Simulation summary

α-Si3N4, (10-10) surface plane by DFT-r2SCAN → surface energy 3.0 J/m²; vs experiment: Si3N4 (phase not stated): mean surface energy 1.8 J/m² (clean powder)
Ca3Cu2Sn2P4 (space group P-3m1) by derived from HSE06, and from the study of doping limits (r2SCAN+rVV10, against HSE06's band edges) → span between the two doping limits 1.27 eV
Sn4(CO3)I6·H2O (space group P21/m) by r2SCAN+rVV10 → formation energy -0.9 eV per atom
NdCo2Ge2 (space group I4/mmm) by DFT-r2SCAN → shear modulus 72 GPa, Young's modulus 178 GPa
Al4CO4 (space group Cmc21) by the study of doping limits (r2SCAN+rVV10, against HSE06's band edges) → n-type doping limit below the conduction-band bottom -0.37 eV, p-type doping limit above the valence-band top 1.36 eV
Ga2TeS (space group P-6m2) by r2SCAN+rVV10 → bulk modulus 30 GPa
SbSiTe3 (space group R-3) by rev-vdW-DF2 → formation energy -0.1 eV per atom
TiTaN (space group Cmmm), (111) surface plane by DFT-r2SCAN → surface energy 2.5 J/m²
MgGeO3 ilmenite by a hybrid's calculation of manganese's light (HSE06 ΔSCF on r2SCAN+U's structure, scaled to measurement) → energy of Mn²⁺'s emission 1.824 eV
Cr2GeO6 (space group P42/mnm) by DFT-HSE06 → calculated least direct gap 0.88 eV
Sc2ZnO (space group R-3m) by DFT-r2SCAN → bulk modulus 110 GPa
MoRu4Ga3 (space group I4/mmm) by DFT-r2SCAN → bulk modulus 249 GPa